DFT results

tetragonal Ge2CO2 (I-4m2), under biaxial strain of +0.5% in the (001) plane by PBE+D3 (remark: without LO-TO splitting) -> ω_max(Γ) 757 cm-1
orthorhombic Ba3ZrNb2O9 (Cmmm) by SevenNet-0 (machine-learned potential) -> cell volume per atom 14.7 Å3/atom
wurtzite GaSb (P63mc), +2.25% shear strain between [1-100] and [11-20] by PET-MAD-S 1.6 (machine-learned potential) (remark: without LO-TO splitting) -> ω_max(Γ) 222 cm-1 [expt.: GaSb (F-43m): highest zone-centre phonon = 226 cm⁻¹ (by Raman scattering, on a bulk sample)]
monoclinic In5AlN6 (Cm), under 5 GPa by GGA-PBEsol -> a-axis lattice constant 12.61 angstrom, length of lattice vector b 3.417 angstrom, length of lattice vector c 8.129 angstrom, theoretical density 6.721 g cm⁻³, average distance from each atom to its closest neighbor 2.042 angstrom, shortest bond length from N to its first coordination sphere 1.879 angstrom
tetragonal PbTiO2S (P4/mmm), under 2.5 GPa by PET-OMat-S (machine-learned potential) -> lowest Γ-point phonon frequency excluding acoustic modes (imaginary reported as negative) -311.5 cm-1
orthorhombic Ti2Nb3Mo3 (Pmm2), under biaxial strain of -1.2% in the (010) plane by GGA-PBE -> mean density of states in a window of roughly ±0.2 eV centred on E_F 1.210 states/eV per atom, strain energy 3.981 meV per atom, average in-plane stress (σ_xx + σ_yy)/2 (tensile > 0) -2.927 GPa
α-Si3N4 (P31c), -0.5% biaxial strain in the (0001) plane by HSE06@PBE -> calculated band gap 6.23 eV [expt.: unstrained Si3N4 (P31c): optical gap = 5.6 eV (powder, diffuse reflectance edge)]
trigonal GeBi3SbSe7 (P3m1) by r2SCAN+rVV10 -> hole eff. mass (directional harmonic avg.) 0.262 m₀
tetragonal Ga7As6Sb (I-4m2) by PET-OMAD-S (machine-learned potential) -> cell volume per atom 23.5 Å3/atom
monoclinic CoRuNi2Ge4 (Pm), ε_[010] = +2.4%, uniaxial by SevenNet-0 (machine-learned potential) (remark: doubtful: it relaxed to a cell whose proportions differ from the given one's by over 8%) -> cell volume per atom 13.9 Å3/atom
rhombohedral TiCoAl2 (R-3m) by GGA-PBE -> mean density of states in a window of roughly ±0.2 eV centred on E_F 1.138 states/eV per atom, avg. Fermi velocity v_F 2.401 10⁵ m/s, spin polarisation near the Fermi level -23.63 %, largest single-site spin moment (m_max) 0.772 μB, orientationally averaged unscreened plasma frequency 4.033 eV, ħω_p,ab 3.986 eV
rhombohedral BiAlO3 (R3m) by GGA-PBE -> CBM effective mass 0.31 m₀
tetragonal CdAlGaTe4 (I-4) by GGA-PBEsol -> cell volume per atom 31.6 Å3/atom
tetragonal ordered CdS0.6Se0.4 (I-4m2) by AM05 -> cell volume per atom 26.4 Å3/atom
Bi2Te3, sheet by HSE06@PBE -> VBM depth below vacuum 5.69 eV
orthorhombic ordered BaZr0.5Ti0.5O3 (Amm2), under biaxial strain of -2% in the (100) plane by HSEsol -> calculated band gap 4.14 eV [expt.: unstrained BaZr0.5Ti0.5O3 (alloy, Pm-3m): band gap = 3.3 eV (diffuse reflectance)]
tetragonal HgClI (P-4m2), sheared by +3% between the [100] and [001] axes by PET-OMat-S+D3(BJ) (machine-learned potential) -> strain energy 0.127 meV per atom, τ_shear 0.075 GPa
LiGaTe2, sheet, on the lattice of InGaTe2 by HSE06 hybrid DFT (remark: doubtful: this k-mesh is coarse for a metal) -> electron work function 6.40 eV
Rb2VPAs (Immm), at 1.5 GPa by DFT-LDA -> net magnetic moment μ 0.41 Bohr magnetons per atom
CdZn2S2Se (Imm2), on the lattice of MgZn2S2Se by GLLB-SC -> CBM effective mass 0.16 m₀
CdZn (Fd-3m) by GGA-PBEsol (remark: without LO-TO splitting) -> ω_max(Γ) 122 cm-1
MoTe2, sheet, -1% equibiaxial in-plane strain by DFT-LDA -> lowest Γ-point phonon frequency excluding acoustic modes (imaginary reported as negative) 120.4 cm-1
HfTaNb4N6 (P3m1) by MACE-MPA-0 (machine-learned potential) -> cell volume per atom 11.0 Å3/atom
orthorhombic HgSbNI2 (Amm2) by rev-vdW-DF2 -> calculated E_g^dir 1.417 eV
W3Hf4MoSi8 (Pm) by MACE-MPA-0 (machine-learned potential) (remark: doubtful: it relaxed to a cell whose proportions differ from the given one's by over 8%) -> arithmetic mean of the Voigt and Reuss shear moduli 68.79 GPa, Young's modulus E in the Hill approximation 183.7 GPa, VRH Poisson's ratio 0.336, aggregate compressional wave velocity V_P 5.137 km s⁻¹, polycrystalline shear wave velocity 2.556 km s⁻¹, Θ_D (elastic) 341.5 K
orthorhombic WGeO4 (Pnna) by r2SCAN meta-GGA -> a-axis lattice constant 5.548 angstrom, length of lattice vector b 11.42 angstrom, length of lattice vector c 4.988 angstrom, theoretical density 6.736 g cm⁻³, average distance from each atom to its closest neighbor 1.866 angstrom, shortest bond length from W to its first coordination sphere 1.808 angstrom
wolframite NiWO4, spin-restricted by PBEsol+U (remark: doubtful: it includes the strain energy of another functional's geometry) -> total energy relative to the FM-initialised calculation 2025 meV per Ni atom
tetragonal RuCu3 (P4/mmm) by GGA-PBEsol -> cell volume per atom 12.0 Å3/atom
Sb2SeTe2, sheet, +0.5% biaxial strain in its plane by GGA-PBEsol -> strain energy 0.391 meV per atom, average in-plane stress (tensile positive) 0.422 N/m
monoclinic HfWSe2Te2 (P2/m) by r2SCAN+rVV10 (remark: doubtful: it includes the strain energy of another functional's geometry) -> formation energy from the elements -0.57 eV per atom
tetragonal LaMn4Al8 (I4/mmm), under biaxial strain of -1.5% in the (001) plane by GGA-PBEsol -> out-of-plane strain normal to (001) 0.598 %
CoAuSi4 (R-3m) by r2SCAN meta-GGA -> mean density of states in a window of roughly ±0.2 eV centred on E_F 0.334 states/eV per atom